Calculated properties

| compound | space group | case | functional | remark | result | measured |
|---|---|---|---|---|---|---|
| D1a WNi4 | - | - | AM05 | - | volume 11.2 A^3/atom | volume 11.67 Å³/atom (diffraction) |
| KSrI3 | Cmcm | at 2 GPa | sX-LDA | - | calculated band gap 4.07 eV | - |
| ordered Ba0.5Sr0.5ZnSi | P-3m1 | - | HSE12 | - | Hill shear modulus 40.71 GPa; Young's modulus (Voigt–Reuss–Hill average) 96.09 GPa; second-order elastic constant C11 123.8 GPa; second-order elastic constant C12 18.99 GPa; second-order elastic constant C13 25.28 GPa; second-order elastic constant C33 74.08 GPa | - |
| D019 WCo3 | P63/mmc | -1% uniaxial strain along [0001] | HSE06 hybrid DFT | doubtful | strain energy per atom 1.787 meV atom⁻¹; uniaxial stress σ (positive in tension) -4.793 GPa | - |
| LuAu2In2 | I4/mmm | in the LaAu2In2 lattice | optB86b-vdW | - | density of states within about 0.2 eV of the Fermi energy 0.475 states/eV per atom | - |
| Ti3PtCo2 | P4/mmm | - | DFT-LDA | - | density of states within about 0.2 eV of the Fermi energy 1.310 states/eV per atom; largest atomic spin magnetic moment 0.000 μ_B | - |
| wolframite-type ScNbO4 | P2/c | - | DFT-LDA | - | ΔHf -3.50 eV per atom | - |
| ordered CdS0.75Te0.25 | Pm | - | PET-OMat-S+D3(BJ) (machine-learned potential) | - | volume 27.4 A^3/atom | - |
| nickel metasilicate (NiSiO3) | R-3 | uniaxial strain ∥ [0001]: -1.5% | PBEsol+U | - | calculated band gap 3.80 eV | - |
| VCr3SeS5 | P1 | - | DFT (PBEsol) | not the ground state | bulk modulus K 75 GPa | - |
| MgZrCo | Cmcm | under an applied pressure of 3 GPa | r2SCAN meta-GGA | - | lowest ω_opt(Γ) (< 0 if imaginary) 98.08 cm-1 | - |
| CsLiHgSe2 | I-4m2 | - | PBEsol+D3(BJ) | - | ΔHf -0.95 eV per atom | - |
| stannite Cu2CdSnTe4 | - | - | HSE06 hybrid DFT | - | calculated band gap 0.66 eV | - |
| CuIn | P63/mmc | uniaxial strain ∥ [1-100]: -1.5% | r2SCAN+D3(BJ) | - | volume 18.2 A^3/atom | - |
| FrCs3Br4 | Cmmm | - | N12 | without LO-TO splitting | maximum zone-center phonon frequency (no LO-TO splitting) 93 cm-1 | - |
| SrO2 | Immm | on the lattice of CaO2 | DD-RSH-CAM | - | calculated band gap 6.64 eV | - |
| Sc3HfAl2Rh6 | Immm | - | BLYP | - | density of states within about 0.4 eV of the Fermi energy 0.420 states/eV per atom | - |
| MgCN2 | P63/mmc | - | HSE06 hybrid DFT | - | calculated lowest direct bandgap 5.389 eV | - |
| Ca2Au4ZnGaIn2 | C222 | in the Ba2Au4ZnGaIn2 lattice | HSE06 hybrid DFT | - | calculated band gap 0.00 eV | - |
| V2Mo | Fmmm | - | r2SCAN meta-GGA | - | volume 14.0 A^3/atom | - |
| ScZn3InO6 | R3m | - | SevenNet-l3i5+D3(BJ) (machine-learned potential) | - | volume 12.7 A^3/atom | - |
| ordered Hf0.5Ti0.5SeTe | Pm | under biaxial strain of +1.5% in the (100) plane | r2SCAN+rVV10 | - | calculated band gap 0.00 eV | - |
| BaHSBr | P63mc | in the BaHSI lattice | r2SCAN meta-GGA | - | static εr 8.3 | - |
| ordered GaP0.2As0.8 | I-4 | - | PET-OMAD-S (machine-learned potential) | - | ΔHf -0.33 eV per atom | - |
| HfZrN2O | I4mm | under an applied pressure of 6 GPa | DFT (PBEsol) | without LO-TO splitting | maximum zone-center phonon frequency (no LO-TO splitting) 823 cm-1 | - |
| Cu2Au2Ag | C2/c | - | EAM (force field) | without LO-TO splitting | maximum zone-center phonon frequency (no LO-TO splitting) 198 cm-1 | - |
| YSc2In2N5 | R-3m | - | r2SCAN-L | - | conduction-band effective mass 0.64 mₑ | - |
| ordered In0.2Ga0.8As0.4Sb0.6 | R3m | uniaxial strain ∥ [0001]: -1.5% | HSE06 hybrid DFT | - | strain energy per atom 2.109 meV atom⁻¹; uniaxial stress σ (positive in tension) -1.636 GPa | - |
| AlB2N3 | I-4m2 | under biaxial strain of +0.75% in the (110) plane | LAK | - | strain energy per atom 1.326 meV atom⁻¹; mean biaxial stress (tension positive) 4.548 GPa | - |
| YAl3O6 | R3 | - | r2SCAN+D3(BJ) | - | lowest ω_opt(Γ) (< 0 if imaginary) 165.9 cm-1; direction-averaged optical dielectric constant 3.481; zero-frequency electronic refractive index (directional average) 1.866; refractive index difference ne − no -0.040 | - |
| GeSi6C | R3m | at 10 GPa | DFT (PBEsol) | - | volume 16.5 A^3/atom | - |
| La4Cr4SeS | C2/m | - | r2SCAN meta-GGA | not the ground state; doubtful | density of states within about 0.2 eV of the Fermi energy 0.712 states/eV per atom | - |